Calculated properties

Within HSEsol, of the electrons alone, at long wavelengths, BaYAgSe3 (space group Cmcm) is found to have a birefringence Δn of 0.127 and a refractive index of 2.544.

CaMnO2 (space group R-3m, rhombohedral) was studied in HSE06, on the structure from r²SCAN, of the electrons alone, at long wavelengths, where its birefringence Δn equals 0.022 and its refractive index equals 1.965.

In experiments on CaAl2O4 (P21/c), the size of the birefringence is 0.02 (single crystal, at 589 nm) and the refractive index is 1.643 (at 589 nm, single value). Within r²SCANh, of the electrons alone, at long wavelengths, CaAl2O4 (space group P21, monoclinic) is found to have a birefringence Δn of 0.014 and a refractive index of 1.643.

Measurements on CdSnP2 (I-42d) find a refractive index of 3.1 (chalcopyrite, at 1600 nm). Within r²SCAN, of the electrons alone, at long wavelengths, chalcopyrite CdSnP2 (space group I-42d) is found to have a birefringence Δn of 0.049 and a refractive index of 3.272.

Within HSE06, of the electrons alone, at long wavelengths, SrZn2O3 (space group Cmc21, orthorhombic) is found to have a birefringence Δn of 0.017 and a refractive index of 1.857.

Experimentally, Ga2O3 (R-3c) has a refractive index of 2.01 (film, 269 nm, at 633 nm, spectroscopic ellipsometry). Within PBE0, of the electrons alone, at long wavelengths, alpha-Ga2O3 (space group R-3c) is found to have a birefringence Δn of 0.029 and a refractive index of 1.956.

LiBeBO3 (space group P21/c, monoclinic) was studied in PBE0, of the electrons alone, at long wavelengths, where its birefringence Δn equals 0.024 and its refractive index equals 1.633.

In4AsP3 (space group Amm2, orthorhombic) was studied in HSE06, of the electrons alone, at long wavelengths, where its birefringence Δn equals 0.005 and its refractive index equals 3.115.

Within HSE06, on the structure from r²SCAN+U, of the electrons alone, at long wavelengths, Sm2MnTiO6 (space group P21/c, monoclinic) is found to have a birefringence Δn of 0.047 and a refractive index of 2.171.

Within r²SCAN, of the electrons alone, at long wavelengths, La2ZrO5 (space group Pnma, orthorhombic) is found to have a birefringence Δn of 0.063 and a refractive index of 2.230.

Ba3V2O8 (space group R-3m, rhombohedral) was studied in r²SCANh, of the electrons alone, at long wavelengths, where its birefringence Δn equals 0.014 and its refractive index equals 1.883.

HgCdTe2 (space group R3m, rhombohedral) was studied in HSEsol, of the electrons alone, at long wavelengths, where its birefringence Δn equals 0.067 and its refractive index equals 3.102.

Li4Ta3NbO12 (space group R3) was studied in HSE06, of the electrons alone, at long wavelengths, where its birefringence Δn equals 0.015 and its refractive index equals 2.094.

Within r²SCAN, of the electrons alone, at long wavelengths, AlGeTe3 (space group P-31m) is found to have a birefringence Δn of 0.984 and a refractive index of 3.238.

Within r²SCAN, of the electrons alone, at long wavelengths, Li2Ga7 (space group Cm, monoclinic) is found to have a birefringence Δn of 0.245 and a refractive index of 5.061.

K2Fe2O(BO3)2 (space group P321, trigonal) was studied in HSE06, on the structure from r²SCAN+U, of the electrons alone, at long wavelengths, where its birefringence Δn equals 0.030 and its refractive index equals 1.690.

Within HSE06, on the structure from r²SCAN+U, of the electrons alone, at long wavelengths, Mg3FeGe2O8 (space group Pmc21) is found to have a birefringence Δn of 0.053 and a refractive index of 1.764.

AgInW2O8 (space group P2/c, monoclinic) was studied in HSE06, of the electrons alone, at long wavelengths, where its birefringence Δn equals 0.105 and its refractive index equals 2.079.

Within HSE06, on the structure from r²SCAN+U, of the electrons alone, at long wavelengths, NbVO4 (space group P21/c, monoclinic) is found to have a birefringence Δn of 0.069 and a refractive index of 2.437.

Within HSEsol, of the electrons alone, at long wavelengths, MgGa2SnAs4 (space group I-42m, tetragonal) is found to have a birefringence Δn of 0.043 and a refractive index of 3.233.

Measurements on BPO4 (I-4) find a size of the birefringence of 0.0056 (at 589 nm) and a refractive index of 1.597 (high-cristobalite type, at 589 nm, mean index). Within HSE06, of the electrons alone, at long wavelengths, cristobalite-type BPO4 (space group I-4) is found to have a birefringence Δn of 0.004 and a refractive index of 1.566.

corundum-type Mg4Ta2O9 was studied in r²SCAN, of the electrons alone, at long wavelengths, where its birefringence Δn equals 0.020 and its refractive index equals 1.895.

Within r²SCAN, of the electrons alone, at long wavelengths, BiMg2VO6 (space group Pnma, orthorhombic) is found to have a birefringence Δn of 0.147 and a refractive index of 1.942.

In the lab, Y2Ge2O7 (P41212) shows a refractive index of 1.84. Y2Ge2O7 (space group P41212, tetragonal) was studied in r²SCAN, of the electrons alone, at long wavelengths, where its birefringence Δn equals 0.013 and its refractive index equals 1.870.

Within PBE0, of the electrons alone, at long wavelengths, Na3Sr2TaO6 (space group C2/m) is found to have a birefringence Δn of 0.127 and a refractive index of 1.763.

La4Ti3O12 (space group R-3, rhombohedral) was studied in r²SCAN, of the electrons alone, at long wavelengths, where its birefringence Δn equals 0.153 and its refractive index equals 2.344.

Measurements on Ba2SiO4 (Pnma) find a refractive index of 1.81 (at 589 nm, least principal value, immersion). Within r²SCAN0, of the electrons alone, at long wavelengths, β-K2SO4-type Ba2SiO4 is found to have a birefringence Δn of 0.027 and a refractive index of 1.764.

Within HSE06, on the structure from r²SCAN, of the electrons alone, at long wavelengths, Mg2VO3 (space group P-3m1, trigonal) is found to have a birefringence Δn of 0.133 and a refractive index of 1.938.

AgZn2InS4 (space group I-4, tetragonal) was studied in HSE06, of the electrons alone, at long wavelengths, where its birefringence Δn equals 0.005 and its refractive index equals 2.342.

Within HSE06, on the structure from r²SCAN, of the electrons alone, at long wavelengths, β-VTeO4 (space group P21/c) is found to have a birefringence Δn of 0.134 and a refractive index of 2.061.

Within HSE06, of the electrons alone, at long wavelengths, LuGaO3 (space group P63cm, hexagonal) is found to have a birefringence Δn of 0.004 and a refractive index of 1.931.

Within r²SCAN, of the electrons alone, at long wavelengths, Rb2Zn3O4 (space group C2/c, monoclinic) is found to have a birefringence Δn of 0.040 and a refractive index of 1.896.